DFT results

At the HSE06@PBE level, LaAgZnAs2 (space group P3m1) (+3.6% shear strain between [1-100] and [0001]) shows a computed minimum direct band gap of 0.801 eV.
At the PBE+D3(BJ) level, W3VS8 (space group Pmm2) (-1.6% uniaxial strain along [100]) shows a lattice parameter a of 3.101 Å, a unit-cell parameter b of 11.94 Å, a unit-cell edge length c of 5.482 Å, a calculated density of 7.026 g/cm3, a mean nearest-neighbour distance of 2.375 Å and a distance from vanadium to the closest atom in its first coordination shell of 2.332 Å.
At the PET-OMAD-S+D3(BJ) (machine-learned potential) level, ZnGeN2 (space group R3m) (+2% uniaxial strain along [0001]) (remark: without LO-TO splitting) shows a top zone-centre optical mode of 765 cm⁻¹. In the lab, unstrained ZnGeN2 (Pna21) shows a highest zone-centre phonon of 785.9 cm⁻¹ (single crystal, polarized micro-Raman).
At the PBEsol level, Sn2RbPCl6 (space group P4/mmm) shows a V/N of 30 A^3/atom.
At the r²SCAN level, K2Zn6O7 (space group P42/mnm) (+0.75% biaxial strain in the (100) plane) shows an electron band mass of 0.26 mₑ.
At the PBE+rVV10L level, TiSiN2O (space group Cc) (remark: doubtful) shows a harmonic mean of the directional hole effective masses of 2.204 mₑ.
According to MACE-MPA-0 (machine-learned potential), SnCdCu2O4 (space group P-3m1) (under biaxial strain of +1% in the (10-10) plane) has a V/N of 15 A^3/atom.
According to PBE, PbMo6S8 Chevrel phase has a V/N of 19 A^3/atom. Experiment gives PbMo6S8 (R-3) a volume of 18.63 Å³/atom (diffraction).